First-principles data

We ran HSE06 on Ag$_2$CdGeS$_2$Se$_2$ [No. 5] and found that its calculated band gap is 1.26 eV. We ran HSE06 on MnNi$_3$Ga$_2$ [No. 164] and found that its calculated band gap is 0.00 eV. When Cs$_3$RbAu$_2$P$_2$ [No. 6] is calculated with DD-r²SCANH, the calculated band gap is 1.74 eV. We ran HSE06 on MgCd$_2$ZnS$_4$ [No. 160] and found that its calculated band gap is 2.54 eV. We ran PBEsol+SOC on beta-HgS (remark: doubtful: so small a gap may close between the k-points) and found that its calculated band gap is 0.05 eV. Experiment gives HgS (F-43m) an optical gap of 0.54 eV (film, absorption edge from transmission and reflection). We ran LAK on CoNi$_2$Ga [No. 123] and found that its calculated band gap is 0.00 eV. We ran rSCAN on Nb$_2$VAu [No. 123] and found that its calculated band gap is 0.00 eV. When Pb$_2$LaTaO$_6$ [No. 148] is calculated with r²SCAN+rVV10, the calculated band gap is 3.17 eV. We ran optB88-vdW on NbRu2Ge [Fm-3m] (on the lattice of HfRu2Ge) and found that its calculated band gap is 0.00 eV. When GeSn$_8$C [No. 160] is calculated with PBEsol, the calculated band gap is 0.00 eV. When Se [No. 63] is calculated with B1WC, the calculated band gap is 1.59 eV. Experimentally, Se (P3121) has a band gap of 1.8 eV (0 K). We ran HSE06+D3(BJ) on Hf$_3$Se$_4$Te$_2$ [No. 156] and found that its calculated band gap is 0.00 eV. When In2Se [P-3m1] (-1.5% biaxial strain in the (11-20) plane, other dimensions held) is calculated with HSE06, the calculated band gap is 0.00 eV. When SrCa$_2$NAs [No. 123] is calculated with HSE06, the calculated band gap is 1.06 eV. When ZrTe$_2$ [No. 166] is calculated with r²SCAN+D3(BJ)+SOC, the calculated band gap is 0.00 eV. We ran HSE06 on CrB-type ZrAl and found that its calculated band gap is 0.00 eV. Experiment gives ZrAl (Cmcm) a band gap of 0 eV (metallic, no gap). When Li$_2$SnF$_6$ [No. 162] (at the lattice parameters of Li$_2$PbF$_6$) is calculated with r2SCAN, the calculated band gap is 6.17 eV. When InN [No. 160] is calculated with HSE06, the calculated band gap is 0.55 eV. In the lab, InN (phase not stated) shows a band gap of 0.7 eV (298 K, low doping, approximate). When Mn$_2$N [No. 194] ((0001)-plane biaxial strain: +2.4%) is calculated with PBEsol, the calculated band gap is 0.00 eV. When RbNbS$_3$ [No. 36] is calculated with PBEsol (remark: doubtful: the gap is so narrow that the bands may be crossed or inverted), the calculated band gap is 0.10 eV. When VAl3 [Pm-3m] (at 12 GPa) is calculated with GW (G0W0 from PBEsol), the calculated band gap is 0.00 eV. As measured, VAl3 (I4/mmm) at ambient pressure has a band gap of 0 eV (metallic, no gap). When SnSTe [P63mc] (-1% uniaxial strain along [1-100]) is calculated with HSE06+D3(BJ), the calculated band gap is 0.00 eV. We ran HSE06 on MgSn$_5$ [No. 189] and found that its calculated band gap is 0.00 eV. We ran r²SCANh on InGa$_3$PAs$_3$ [No. 160] (+3% uniaxial deformation along [1-100]) and found that its calculated band gap is 0.80 eV. When In3GaP4 [R-3m] is calculated with HSE06, the calculated band gap is 0.00 eV. As measured, In0.75Ga0.25P (P63mc) has a band gap of 1.6 eV (nanostructure, 10 K, photoluminescence assigned to band-to-band emission). We ran PBEsol on Na$_2$GeBr$_3$Cl [No. 38] and found that its calculated band gap is 2.66 eV. When AgHg$_2$InTeSe$_3$ [No. 8] is calculated with HSE06, the calculated band gap is 0.40 eV. We ran r2SCAN on KNaLi2Be4SbP3 [Cm] and found that its calculated band gap is 0.84 eV. When In$_2$SbBi [No. 115] is calculated with mBJ, the calculated band gap is 0.00 eV. We ran HSE06 on LaY$_4$Cu [No. 123] (at the lattice parameters of LaY$_4$Ag) and found that its calculated band gap is 0.00 eV. When SrLaAgSe3 [Cmcm] is calculated with HSE06, the calculated band gap is 2.33 eV. We ran SG4 on Pb2MgSnSe4 [P2/m] and found that its calculated band gap is 0.00 eV.